Simulation summary

PET-OMat-S (machine-learned potential) predicts that Ti6IrBi (Pm-3) (+1% biaxial strain in the (001) plane) has an atomic volume of 17.3 Å³ per atom. LDA+SOC gives Ca1 Lu1 S2 (#194) a near-Fermi-level density of states (DOS, window half-width ≈ 0.2 eV) of 0.344 states/eV per atom. HSE06 hybrid DFT gives Y2C electride (R-3m) (remark: doubtful: it includes the strain energy of another functional's geometry) a formation energy of -0.43 eV per atom. PET-MAD-S 1.6 (machine-learned potential) gives SrCa2PbTeSe3 (Pm) an arithmetic mean of the Voigt and Reuss shear moduli of 28.29 GPa, a VRH-averaged elastic modulus E of 70.33 GPa, a highest Γ-point phonon frequency of the simulation cell of 222.3 1/cm, a mixing enthalpy with respect to P2/m SrCa2PbTe4 and P2/m SrCa2PbSe4 of 20.95 meV per atom, a Poisson's ratio ν_H in the Hill approximation of 0.243 and a polycrystalline longitudinal elastic wave velocity v_l of 4.019 km s⁻¹. PBEsol+D3(BJ) predicts that Cs3RbAu2P2 (Pm) has a calculated direct gap E_g,dir of 0.685 eV. AM05 predicts that Cu1 Sn1 (#11) (remark: doubtful: it includes the strain energy of another functional's geometry) has a formation energy of 0.00 eV per atom. DFT (PBEsol) predicts that PbCl3 (Fm-3m) has a formation energy of -0.78 eV per atom. M11 predicts that Al2 C1 S1 (#115) has a calculated energy gap of 5.82 eV. DFT (PBEsol) predicts that O4 P1 W1 (#38) has a near-Fermi-level density of states (DOS, window half-width ≈ 0.4 eV) of 0.315 states/eV per atom, an arithmetic mean of the Voigt and Reuss shear moduli of 45.89 GPa, a VRH-averaged elastic modulus E of 123.6 GPa, a highest Γ-point phonon frequency of the simulation cell of 999.2 1/cm, a Poisson's ratio ν_H in the Hill approximation of 0.347 and a polycrystalline longitudinal elastic wave velocity v_l of 6.277 km s⁻¹. QSGW predicts that Cl1 N3 (#36) has a calculated energy gap of 6.97 eV. In experiments on unstrained BaWO4 (scheelite, I41/a), the highest zone-centre phonon is 926 cm⁻¹ (single crystal, 300 K, Raman scattering). DFT (PBEsol) gives scheelite-type BaWO4 (-1% biaxial strain in the (001) plane) (remark: without LO-TO splitting) a maximum zone-center phonon frequency (no LO-TO splitting) of 923 1/cm. HSE06 hybrid DFT gives FrPtClF5 (Cm) (remark: doubtful: it relaxed to a cell whose proportions differ from the given one's by over 8%) a formation energy of -1.57 eV per atom.